{"formula": "monoclinic Na₂HOBr", "sg": "P2₁/m, monoclinic", "xc": "SevenNet-l3i5 (machine-learned potential)", "bulk elastic modulus [GPa]": 25}
{"formula": "FeIr2Rh", "sg": "I-4m2", "case": "at 2 GPa", "xc": "HISS", "magnetic moment per atom [μB per atom]": 1.0}
{"formula": "monoclinic Sn₂Ge₃S₂Te₃", "sg": "Cm, monoclinic", "case": "+0.5% uniaxial strain along [100]", "xc": "GGA-PBEsol", "calculated VBM–CBM gap [eV]": 0.3}
{"formula": "cubic CoAl", "sg": "P2₁3, cubic", "xc": "HISS", "atomic volume [Å³/atom]": 11}
{"formula": "rhombohedral Ba₂La₄SO₇", "sg": "R3m, rhombohedral", "case": "+4.5% biaxial strain in the (0001) plane, other dimensions held", "xc": "HSE06 hybrid DFT", "remark": "without LO-TO splitting", "highest phonon wavenumber at q = 0 (without LO–TO splitting) [cm-1]": 440}
{"formula": "monoclinic InGaAs₂", "sg": "Cm, monoclinic", "case": "+1.5% biaxial strain in the (001) plane, other dimensions held", "xc": "r2SCAN meta-GGA", "strain energy [meV atom⁻¹]": 5.077, "average of the two in-plane principal stresses (tension taken as positive) [GPa]": 2.050}
{"formula": "tetragonal Nb₄Mo", "sg": "I4/m, tetragonal", "xc": "HSE06 hybrid DFT", "density of states N(E) averaged over approximately E_F ± 0.2 eV [states/eV per atom]": 1.013}
{"formula": "tetragonal SrGa₂S₄", "sg": "I422, tetragonal", "xc": "r2SCAN meta-GGA", "low-frequency dielectric constant": 10, "experiment": "SrGa2S4 (orthorhombic, Fddd): static permittivity = 14"}
{"formula": "W2TiSi2C5", "sg": "P3m1", "xc": "r2SCAN+SOC", "atomic volume [Å³/atom]": 12}
{"formula": "orthorhombic RhNiAg₄", "sg": "Pmmm, orthorhombic", "case": "on the lattice of RhPdAg4", "xc": "PBEsol+SOC", "magnetic moment per atom [μB per atom]": 0.1}
{"formula": "chalcopyrite AgAlS2", "sg": "I-42d", "case": "-2% uniaxial strain along [001]", "xc": "vdW-DF-C09", "atomic volume [Å³/atom]": 21, "experiment": "unstrained AgAlS2 (I-42d): volume = 20.80 Å³/atom (diffraction)"}
{"formula": "rhombohedral CdCN₂", "sg": "R3̄m, rhombohedral", "case": "+0.8% biaxial strain in the (11-20) plane", "xc": "TM", "strain energy [meV atom⁻¹]": 0.875, "average of the two in-plane principal stresses (tension taken as positive) [GPa]": 1.436}